Crystal & Symmetry & Case & measured & Functional & Remark & Result \\
\hline
ZrTi2Te6 & P-31m & - & - & DFT-LDA & - & volume 26.3 Å³ per atom \\
Au$_{5}$Al & P4/mmm, no. 123 & - & - & HSE & doubtful: it relaxed to a cell whose proportions differ from the given one's by over 8% & formation energy -0.14 eV per atom \\
SrZn2Cl6 & C2/m & - & - & HSE06+BSE & - & binding energy of the lowest direct exciton 1.136 eV; energy of the lowest bright exciton 4.877 eV; refractive index at 589 nm with excitons 1.835 \\
ordered AlP$_{0.75}$As$_{0.25}$ & P$\bar{4}$m2, no. 115 & +2% biaxial strain in the (001) plane & - & MACE-MPA-0 (machine-learned potential) & without LO-TO splitting & highest zone-center phonon 433 cm⁻¹ \\
SrNiZnGe$_{2}$ & I4mm, no. 107 & - & - & BLYP & - & volume 21.0 Å³ per atom \\
4H-Ag & - & -1.2% uniaxial strain along [11-20] & unstrained Ag (P63/mmc): volume = 18.04 Å³/atom (diffraction) & EAM (force field) & - & volume 17.0 Å³ per atom \\
Y$_{3}$Bi$_{5}$O$_{4}$ & C2, no. 5 & - & - & HSE & - & density of states within about 0.4 eV of the Fermi level 0.266 states/eV per atom \\
RbCl$_{2}$F & P4/mmm, no. 123 & +0.5% uniaxial strain along [100] & - & PET-MAD-S 1.6 (machine-learned potential) & without LO-TO splitting & highest zone-center phonon 470 cm⁻¹ \\
Sc2AsPS8 & P1 & - & - & r²SCAN+D3(BJ)-ATM & - & electron effective mass 0.91 electron masses \\
chalcopyrite MgSiP$_{2}$ & I$\bar{4}$2d, no. 122 & - & band gap = 2.03 eV (chalcopyrite, 298 K, pseudodirect, E perpendicular to c, photoconductivity) & DSH & - & calculated band gap 2.20 eV \\
TiRuPdPt & Pmmm, no. 47 & - & - & MACE-MPA-0 (machine-learned potential) & without LO-TO splitting & highest zone-center phonon 207 cm⁻¹ \\
KCaCO$_{3}$F & P$\bar{6}$m2, no. 187 & - & - & GW (G₀W₀@r²SCAN) & - & calculated smallest direct gap 7.203 eV \\
YCuSn & P6$_{3}$mc, no. 186 & - & - & optB86b-vdW & - & volume 21.2 Å³ per atom \\
Ti$_{2}$Ta$_{4}$N$_{3}$ & Cm, no. 8 & - & - & DFT-LDA & - & density of states within about 0.2 eV of the Fermi level 0.332 states/eV per atom \\
MoRu & P4/nmm & - & - & AM05 & - & volume 14.6 Å³ per atom \\
RbAuC2 & P4/mmm & -4.5% uniaxial strain along [001], other dimensions held & - & r²SCAN & - & lowest optical phonon at the zone centre (negative if imaginary) 33.88 cm⁻¹; mean electronic relative permittivity 4.325; long-wavelength refractive index (mean over directions) 2.080 \\